Crystal & Space group & System & Theory & Remark & Result & experiment \\
\hline
trigonal MoGaGe & P3$_{2}$12 & - & r2SCAN & - & mass density 8.78 g/cc; energy above the lowest-energy combination of other phases 20 meV per atom; cohesion energy 4.26 eV per atom; electronic density of states at the Fermi level N(E$_{F}$) 0.62 per eV per atom & - \\
trigonal SnBi$_{4}$Po$_{7}$ & P$\bar{3}$m1 & - & optB86b-vdW & - & atomic volume 36.3 Å^3/atom & - \\
monoclinic Sr$_{2}$ZnMoO$_{6}$ & P2$_{1}$/c & - & Boltzmann equation in r2SCAN & - & coherence fraction κ$_{C}$/(κ$_{P}$ + κ$_{C}$) at 300 K from r2SCAN BTE calculations 26.28 %; ratio of largest to smallest principal lattice thermal conductivity at 300 K from the phonon Boltzmann equation at the r²SCAN level 1.10; worst-direction phonon thermal conductivity k$_{ph}$ at 300 K (Boltzmann transport, r2SCAN) 2.16 W/m·K; mode-averaged phonon linewidth normalized by frequency at 300 K with the r2SCAN meta-GGA 4.1 %; average lattice thermal conductivity at 300 K (r2SCAN) 2.29 W/m·K & - \\
tetragonal strontium gallium tantalate (Sr$_{2}$GaTaO$_{6}$) & I4/m & - & r2SCAN & - & minimum optical phonon frequency at q = 0 19 cm-1; ω$_{max}$(Γ) without LO-TO splitting 854 cm-1 & - \\
Y3AlO6 & Cmc21 & (221) surface & r2SCAN & may be polar & surface energy per unit area 1.33 J/m2 & - \\
cubic Zr$_{6}$Co$_{16}$Zn$_{7}$ & Fm$\bar{3}$m & - & r2SCAN & - & modulus of rigidity (G) 75 GPa; tensile modulus 188 GPa & - \\
orthorhombic Sc$_{5}$Ga$_{2}$Sb$_{2}$ & Cmce & - & r2SCAN & the magnetic order is undecided & maximum magnetic moment on an individual atom 0.17 Bohr magnetons; μ_0M_s 0.05 T; magnitude of the spin polarisation P at the Fermi energy 53 %; lowest energy among non-FM spin configurations, referenced to FM 1 meV per magnetic atom & - \\
orthorhombic Cu$_{2}$GeTe$_{2}$S & Cmc2$_{1}$ & temperature: 300 & Boltzmann equation in the hybrid HSE06 & - & mean phonon thermal conductivity at 300 K from Boltzmann transport with the HSE06 hybrid functional 4.03 W/m·K; LTC in the most thermally resistive direction at 300 K from the phonon Boltzmann equation at the HSE06 level 3.67 W/m·K; κ$_{L}$,max/κ$_{L}$,min at 300 K (HSE06, BTE) 1.21; average phonon linewidth-to-frequency ratio at 300 K from the Boltzmann transport equation with HSE06 2.33 %; wave-like tunneling fraction of κ$_{L}$ at 300 K from the Boltzmann transport equation with HSE06 2.33 % & - \\
(1 0 1)-oriented tetragonal cesium azide surface & - & - & r2SCAN & - & surface energy per unit area 0.21 J/m2 & - \\
monoclinic TlTeI$_{3}$ & P2$_{1}$/c & - & HSE06 & - & formation energy per atom -0.34 eV per atom & - \\
HfSn & P213 & - & r2SCAN & - & atomic volume 22.5 Å^3/atom & volume = 21.88 Å³/atom (diffraction) \\
rhombohedral HfZr$_{4}$C$_{5}$ & R$\bar{3}$m & - & r2SCAN & - & r2SCAN resistivity of a square wire of width 8 nm at 300 K 58.3 micro-ohm cm & - \\
triclinic LiCrMo$_{2}$O$_{8}$ & P$\bar{1}$ & - & r2SCAN+U & - & calculated min. direct gap 2.73 eV & - \\
cubic Mg$_{4}$Te$_{3}$S & P$\bar{4}$3m & - & r2SCAN+rVV10 & - & lattice thermal conductivity κ$_{a}$ at 300 K from r2SCAN BTE calculations 9.62 W/m·K; b-axis κ$_{l}$ at T = 300 K obtained by solving the BTE with the r²SCAN functional 9.62 W/m·K; lattice thermal conductivity κ$_{L}$ in the c direction at 300 K from the phonon BTE with the r2SCAN functional 9.62 W/m·K; MFP below which phonons contribute 50% of κ$_{lat}$ at 300 K (r²SCAN, BTE) 112.0 nm; directionally averaged lattice thermal conductivity κ$_{l}$ at 300 K for a monoisotopic composition (Peierls–Boltzmann equation, r2SCAN) 10.21 W/m·K; four-phonon contribution to the total scattering rate of heat-carrying phonons at 300 K (BTE, r2SCAN) 19.2 % & - \\
MgTaN2 & I41/amd & - & r2SCAN & - & atomic volume 10.2 Å^3/atom & - \\
ordered CdTe$_{0.25}$Se$_{0.25}$S$_{0.5}$ & I-42m & (102) slab & r2SCAN & - & surface energy per unit area 0.35 J/m2 & - \\
orthorhombic TbOsB$_{2}$ & Pnma & - & r2SCAN & - & relative spread of the superconducting gap Δ$_{k}$ across the Fermi surface in r2SCAN 48 %; superconducting coherence length in the clean limit 51.9 nm; clean-limit London penetration depth (r2SCAN) 132 nm; r2SCAN product λ⟨ω²⟩ of EPC constant and mean square phonon frequency 869 meV²; ω$_{log}$ (r2SCAN) 23.2 meV & - \\
orthorhombic Sc$_{4}$BiS$_{2}$ & Cmcm & - & derived from Eliashberg theory (on r2SCAN's linear response, with PBEsol's spin-orbit correction) & - & thermodynamic critical field H$_{c}$ at 0 K 0 mT & - \\
Fe3Pd4 & C2/m & - & r2SCAN & - & net spin moment 1.51 Bohr magnetons per atom & - \\
tetragonal NaMnSb & P4/nmm & - & r2SCAN & - & mass density 4.48 g/cc; energy above the lowest-energy combination of other phases -155 meV per atom; cohesion energy 2.80 eV per atom & density = 4.39 g/cm³ (Cu2Sb type, measured density) \\
(1 1 1)-oriented tetragonal ScZnAl$_{2}$ surface & P4/mmm & - & r2SCAN & - & surface energy per unit area 1.57 J/m2 & - \\
monoclinic Ca$_{2}$Ni$_{3}$O$_{8}$ & C2/m & temperature: 300, mass of: Ca, mass: 65.4 & Boltzmann equation in r2SCAN+U, with Ca's mass set to 65.4 & - & average lattice thermal conductivity at 300 K (BTE, r2SCAN+U) with the atomic mass of one element changed 17.20 W/m·K; lattice thermal conductivity along the most conductive direction at 300 K from the Boltzmann transport equation (r2SCAN+U, atomic mass of one element changed) 20.20 W/m·K; minimum over directions of the lattice thermal conductivity κ$_{l}$ at 300 K from r2SCAN+U Boltzmann transport with mass substitution on one element 13.82 W/m·K; r²SCAN+U Boltzmann-transport phonon thermal conductivity anisotropy factor (maximum/minimum) at 300 K with one element's atomic mass altered 1.46; isotopically pure κ$_{lat}$ at 300 K (orientational average, phonon BTE, r²SCAN+U, mass substitution on one element) 17.58 W/m·K; mean relative phonon linewidth at 300 K (BTE, r2SCAN+U, one element's mass changed) 0.67 % & - \\
hexagonal Ba$_{3}$Te$_{2}$O$_{9}$ & P6$_{3}$/mmc & - & r2SCAN+rVV10 & - & atomic volume 15.1 Å^3/atom & volume = 15.19 Å³/atom (diffraction) \\
monoclinic Sc$_{2}$Ti$_{2}$O$_{7}$ & C2/m & - & r2SCAN+U+rVV10 & - & net spin moment 0.00 Bohr magnetons per atom & - \\
rock-salt YS & Fm-3m & - & r2SCAN & - & calculated bandgap energy 0.00 eV & band gap = 0 eV (a metal, no gap) \\
monoclinic Cu$_{2}$HgGeTe$_{3}$S & Cm & - & Boltzmann equation in r2SCAN+rVV10 & without scattering by electrons & ratio of largest to smallest principal lattice thermal conductivity at 300 K from the phonon Boltzmann equation at the r²SCAN level 1.23; worst-direction phonon thermal conductivity k$_{ph}$ at 300 K (Boltzmann transport, r2SCAN) 1.56 W/m·K; orientation-averaged phonon thermal conductivity at 300 K from r²SCAN Boltzmann transport calculations 1.79 W/m·K & - \\
hexagonal Zr$_{2}$SnN & P6$_{3}$/mmc & - & r2SCAN & - & formation energy per atom -1.22 eV per atom & - \\
orthorhombic LaPdSn$_{3}$ & Cmmm & - & r2SCAN, with independent particles & - & film k at 193 nm 2.16; 193 nm refractive index (RI) of the film 1.16; thickness giving an optical density (OD) of 3 at a wavelength of 193 nm 52 nm & - \\
(2 0 1)-oriented monoclinic Hf$_{2}$Ni$_{2}$Si$_{3}$ surface & C2/m & spin-restricted & r2SCAN & - & surface energy per unit area 1.51 J/m2 & - \\
tetragonal CuCd$_{2}$AlTe$_{4}$ & I$\bar{4}$2m & temperature: 300, grain: 50 & r2SCAN+rVV10 & - & max. principal κ$_{L}$ (300 K, BTE, r2SCAN) 4.62 W/m·K; directionally averaged lattice thermal conductivity κ$_{l}$ at 300 K for a monoisotopic composition (Peierls–Boltzmann equation, r2SCAN) 4.36 W/m·K; four-phonon contribution to the total scattering rate of heat-carrying phonons at 300 K (BTE, r2SCAN) 19.2 %; MFP below which phonons contribute 50% of κ$_{lat}$ at 300 K (r²SCAN, BTE) 97.2 nm; lattice thermal conductivity κ$_{a}$ at 300 K from r2SCAN BTE calculations 4.62 W/m·K; b-axis κ$_{l}$ at T = 300 K obtained by solving the BTE with the r²SCAN functional 4.62 W/m·K & - \\
orthorhombic AgHg$_{2}$BS$_{4}$ & Pmn2$_{1}$ & - & r2SCAN+rVV10 & - & mass density 6.57 g/cc; energy above the lowest-energy combination of other phases 22 meV per atom; cohesion energy 3.19 eV per atom & - \\
triclinic Pb$_{4}$La$_{2}$O$_{7}$ & P$\bar{1}$ & - & r2SCAN+rVV10 & - & compression modulus 33 GPa & - \\